First-principles data

[HSE06] Pb2LuSbO6 (P21/c, no. 14): theoretical Eg (direct) = 3.81 eV
[r²SCAN] Ga2GeS5 (C2, no. 5): density = 3.42 g/cc, energy relative to competing phases = 35 meV per atom
[r²SCAN's bands fitted to HSE06's (with spin-orbit coupling)] Cu3VSe4 (P-43m): energy gap Eg of the band structure used, at the HSE06+SOC level = 1.69 eV
[PBEsol] Rb2CaSiO4 (Pmn21, no. 31): ΔEf = -2.53 eV atom⁻¹
[isotropic Eliashberg theory in r²SCAN] NaPb4S5 (I4/m): Tc obtained from the isotropic Eliashberg equations with the r²SCAN functional = 2.1 K
[r²SCAN] sodium niobium oxide (NaNbO3) (R3c, no. 161): high-frequency dielectric constant = 4.78, minimum optical vibrational frequency = 101 cm-1, wavenumber of the highest vibrational mode at the Brillouin zone center with TO–LO splitting = 916 cm-1, ν(Na) for oscillation in unison with its own images = 188 cm-1
[r²SCAN] Th2O3Te (P4/nmm, no. 129): magnetic moment = 0.00 μB/atom
[r²SCAN] double perovskite Cs2NaLuBr6: static dielectric constant = 8.4
[r²SCAN] rubidium titanium oxide (Rb2Ti3O7) (C2/m, no. 12): magnetic moment = 0.00 μB/atom
[r²SCAN] LiAlF4 (Cmc21): density = 2.81 g/cc, energy relative to competing phases = 53 meV per atom, cohesive energy per atom = 5.05 eV atom⁻¹
[PBEsol with the coupling to phonons] rhodium copper hydride (Rh2CuH3) (P-3m1, no. 164): linear specific heat coefficient = 7.85 mJ/(mol K²)
[PBEsol] potassium tin chloride (KSnCl3) (R3c, no. 161): density = 2.77 g/cc
[DD-r²SCANH with spin-orbit coupling] antiperovskite Mg3SbN: difference between the lowest direct and fundamental band gaps (E_dir − Eg) in DD-r2SCANH = 0.12 eV
[r²SCAN] bismuth telluride (BiTe) (P-3m1, no. 164): ΔEf = -0.23 eV atom⁻¹ [observed: formation enthalpy -34 kJ/mol (298 K, EMF of concentration cells)]
[r²SCAN] tungsten rhenium aluminum boride (WRe3AlB4) (Imm2, no. 44): atomic volume = 10.4 Å³ per atom
[DD-r²SCANH with spin-orbit coupling] magnesium bromide (MgBr2) (P-3m1, no. 164): difference between the lowest direct and fundamental band gaps (E_dir − Eg) in DD-r2SCANH = 0.00 eV
[HSE06] NaSbSe2 (Fdd2): magnetic moment = 0.00 μB/atom
[isotropic Eliashberg theory in PBEsol] zirconium niobium nitride (Zr3NbN4) (Pm-3m, no. 221): isotropic Eliashberg Tc = 17.7 K
[r²SCAN with independent particles and HSE06's gap, at long wavelengths] LiIn2SbS2 (I-4m2, no. 119), gap: HSE06, wavelength: 589, thickness: 500: zero-frequency IPA refractive index n(0) = 2.81, long-wavelength birefringence in the independent-particle approximation = 0.090
[r²SCAN] cadmium platinum fluoride (CdPtF6) (R-3, no. 148): ΔEf = -1.92 eV atom⁻¹
[r²SCAN] Li-Sn-Bi compound LiSnBi (F-43m, no. 216), wavelength: 250, thickness: 10: polarised reflectance contrast ΔR at 250 nm = 0 points
[an independent-particle absorption spectrum (r²SCAN+rVV10, shifted to HSE06's gap)] LiAgSO4 (I-4, no. 82): electronic contribution to the relative permittivity at the independent-particle level = 2.79, Abbe number Vd = 66.1, polarization anisotropy of the absorption onset = 0.35 eV, theoretical absorption onset relative to the band gap = 1.08 eV
[r²SCAN+rVV10] Li2MgH4 (Cmmm): ΔEf = -0.35 eV atom⁻¹
[r²SCAN+rVV10] calcium aluminum arsenide (Ca3Al2As4) (C2/c, no. 15): highest hole effective mass in any crystal direction = 0.79 m₀, VB1–VB2 splitting at the VBM = 0.52 eV, minimum interband spacing to the next-higher band over near-edge electron states = 0.07 eV, minimum splitting between the top two valence bands near the VBM = 0.44 eV, energy of the lowest opposite-spin conduction state above the conduction band minimum = 0.00 eV, energy separation between the VBM and the opposite-spin valence band edge = 0.00 eV